Within vdW-DF3-opt2, NbTa3 in No. 131 is found to have a volume per atom of 18.2 A^3/atom.
Ag3FH2 in No. 71 (at a pressure of 1.5 GPa) was studied in DFT-HSE06, where its volume per atom equals 12.2 A^3/atom.
L12 NbRh3 ((110) plane strained biaxially by +3%) was studied in WC, where its volume per atom equals 15.0 A^3/atom. Experimentally, unstrained NbRh3 (Pm-3m) has a volume of 14.43 Å³/atom (diffraction).
HgMoO4 in No. 15 ((100) plane strained biaxially by -2.4%) was studied in r2SCAN+SOC, where its volume per atom equals 13.4 A^3/atom. In the lab, unstrained HgMoO4 (C2/c) shows a volume of 13.58 Å³/atom (diffraction).